Calculated properties

## In2Al2PAs3 in Cm, (010) facet, slab thickness = 6.1 Å
HSE06@PBE results
calculated band gap: 0.97 eV

## PbMg5Te2Se4 in Cm
B3LYP results
calculated band gap: 2.98 eV

## ordered Cs0.25K0.75Cl in R-3m, (11-20) facet, slab thickness = 9.2 Å
GGA-PBE results
calculated band gap: 4.29 eV

## ordered Ga0.5Al0.5N in P3m1, (11-20) facet, slab thickness = 9.5 Å
DFT-LDA results
calculated band gap: 2.24 eV

## ordered Hf0.5Zr0.5Se2 in P21/m, (010) facet, slab thickness = 5.9 Å
GGA-PBEsol results
calculated band gap: 0.61 eV

## 1T-HfS2 in P-3m1, two-dimensional (2D) nanosheet, number of layers: 2
PBE0@PBE results
calculated band gap: 2.71 eV
observed: bulk HfS2 (P-3m1): band gap = 1.7 eV

## Ga2Al3AsSb4 in R3m, (11-20) facet, slab thickness = 8.6 Å
PBEsol+D3 results
calculated band gap: 0.71 eV

## Pb2ZrTiO6 in I4mm
r²SCAN results
calculated band gap: 2.57 eV

## Zn5S2Se2Te in Imm2, (100) facet, slab thickness = 4.0 Å
HSE03 results
calculated band gap: 2.61 eV

## hcp Gd, (0001) facet, slab thickness = 5.8 Å
GGA-PBE results
calculated band gap: 0.00 eV
observed: bulk Gd (α, P63/mmc): band gap = 0 eV (a metal, no gap)

## ferroelectric LiTaO3 in R3c, (11-20) surface, 5.1 Å film
PBE0@PBE results
calculated band gap: 6.44 eV
observed: bulk LiTaO3 (R3c): band gap = 4.7 eV

## In2GaAl2P5 in R3m
r²SCAN results
calculated band gap: 1.55 eV

## pyrochlore Sn2Ta2O7
GGA-PBEsol results
calculated band gap: 1.45 eV

## Al2PAs in R3m, (11-20) surface, 5.9 Å film
WC results
calculated band gap: 0.22 eV

## MgSnCTe, (11-20)-oriented slab, thickness t ≈ 8 Å (ordered-cell indices), S substitution at the outermost Te sites
HSE results
remark: doubtful: the step to a band edge, which was taken from another method's bands, may not hold here
calculated band gap: 0.00 eV

## V2WGe6 in C222
DFT-LDA results
calculated band gap: 0.00 eV

## rock salt SrS in Fm-3m
GW (G₀W₀@PBE) results
calculated band gap: 3.91 eV
observed: band gap = 4.1 eV (298 K)

## ordered Ge0.5Sn0.5O2 in P21
PBE0@PBE results
calculated band gap: 4.80 eV

## Pb3SSeTe in P3m1, (11-20) facet, slab thickness = 4.3 Å
HSE06@PBE results
calculated band gap: 1.98 eV

## CuZn in P4/mmm
WC results
calculated band gap: 0.00 eV
observed: CuZn (Pm-3m): band gap = 0 eV (metallic, no gap)

## ordered Cd0.5Zn0.5Te in R3m, (11-20) facet, slab thickness = 6.8 Å
HSE06@PBE results
calculated band gap: 2.25 eV

## ThGe2 in Cmmm, (100) surface, 4.0 Å film
r2SCAN+D3(BJ)-ATM results
calculated band gap: 0.00 eV

## Mg3ZnO4 in P4/mmm, (110) surface, 8.5 Å film
GGA-PBE results
calculated band gap: 2.41 eV

## Sr2PdO3 in Immm, (010) surface, 6.0 Å film
HSE results
calculated band gap: 0.45 eV

## β-Si3N4 in P63/m, (0001) facet, slab thickness = 4.4 Å
GGA-PBE results
calculated band gap: 1.25 eV
observed: bulk Si3N4 (amorphous): band gap = 5.0 eV (298 K)

## InAlAsSb in P3m1, (11-20) facet, slab thickness = 8.6 Å
GGA-PBE results
calculated band gap: 1.09 eV

## BaGa2As2 in P21/c, (010) facet, slab thickness = 4.9 Å
GLLB-SC results
calculated band gap: 1.28 eV

## Ti2GeNi3 in C2
optB88-vdW results
calculated band gap: 0.00 eV

## LiCoF4 in P21/c, (010) facet, slab thickness = 9.6 Å
r2SCAN+rVV10 results
remark: not the ground state
calculated band gap: 0.89 eV

## HfWO4, (010)-oriented slab, ~10 Å thick ({110} of the parent tetragonal lattice)
GGA-PBE results
calculated band gap: 0.00 eV

## PbMgSSe in R3m, (11-20) facet, slab thickness = 8.0 Å
rSCAN results
calculated band gap: 2.13 eV

## Na2AgSn in P63/mmc
WC results
calculated band gap: 0.00 eV